Calculated properties

Formula, Symmetry, System, Method, Result, experiment
CS14, R-3m, P = 8 GPa, r2SCAN+D3(BJ), calculated E_g^dir 2.342 eV, -
In4Ga2Te3Se3, P3m1, P = 2 GPa, r2SCAN+D4, calculated E_g^dir 0.695 eV, -
Y3Sc3Ga2N8, R3m, -, PBEsol, calculated E_g^dir 0.889 eV, -
zircon-type ScVO4, I41/amd, (001)-plane biaxial strain: +1%, mBJ, calculated E_g^dir 3.655 eV, "unstrained ScVO4 (I41/amd): optical gap = 3.49 eV (77 K, lowest band of the luminescence excitation spectrum)"
Sn2SiGeO8, I-4m2, -, HSE06, calculated E_g^dir 3.683 eV; hole effective mass m_h* harmonically averaged over directions 3.034 m0, -
tetragonal CaTiO3, I4/mcm, "ε_[100] = +1.6%, uniaxial", HSE06, calculated E_g^dir 3.789 eV; hole effective mass m_h* harmonically averaged over directions 1.717 m0; E_strain 2.083 meV per atom; tension-positive uniaxial stress 4.099 GPa, "unstrained CaTiO3 (orthorhombic perovskite, Pnma): smallest direct gap = 3.5 eV (Gamma-Gamma, approximate)"
CdZnTe2, P-4m2, -, HSE06, calculated E_g^dir 1.748 eV; median optical transition energy 5.258 eV, -
Zr3TiO8, I-42m, (001)-plane biaxial strain: +0.8%, HSE06, calculated E_g^dir 5.185 eV, -